Simulation summary

Nd₃CuGa₃(100) surface in C2/m, #12 by r²SCAN -> surface energy 1.0 J/m2
Sr₂CuO₃ in Immm, #71 by r²SCAN -> computed direct band gap 1.23 eV, bandgap calculated with spin–orbit coupling (SOC) 1.11 eV [experiment: band gap = 1.5 eV (single-chain cuprate)]
Sc₂Pd₂₁P₆ in Fm3̄m, #225 by r²SCAN -> compression modulus 176 GPa
Tl₂Cu₂SnS₄(011) surface in Ibam, #72 by r²SCAN -> surface energy 0.2 J/m2
M-YTaO4 in C2/c by DD-RSH-CAM with spin-orbit coupling -> computed difference between the lowest direct and fundamental band gaps (E_dir − Eg) in DD-RSH-CAM 0.15 eV
ordered CdTe₀.₂₅Se₀.₅S₀.₂₅ in I4̄2m, #121 by the study of doping limits (r2SCAN, against HSE06's band edges) -> E_CBM − E_pin for n-type doping -0.89 eV, p-type dopability limit above the valence band edge -0.07 eV
olivine-type Mg₂GeS₄, Ti_Ge defect by r2SCAN, against HSE06's band edges -> donor transition level below the conduction band minimum 3.20 eV, EA − EV 3.13 eV, deepest defect level measured from the nearest band edge 0.36 eV
Zr₂Ta₂C₃(101) surface in C2/m, #12 by r²SCAN -> surface energy 2.3 J/m2
NiRhAs(112) surface in Pnma, #62, no spin by r²SCAN -> surface energy 1.4 J/m2
wurtzite-derived Zn₃WN₄ by r2SCAN+rVV10 -> average volume per atom 12 Å³ per atom
Cu₂CdSnSe₂S₂ in C2, #5, Siᵢ defect by r2SCAN, against HSE06's band edges -> donor transition level below the conduction band minimum 0.56 eV, deepest defect level measured from the nearest band edge 0.30 eV
Nb₃W₅(134̄1) surface in R3̄m, #166 by r²SCAN -> surface energy 3.4 J/m2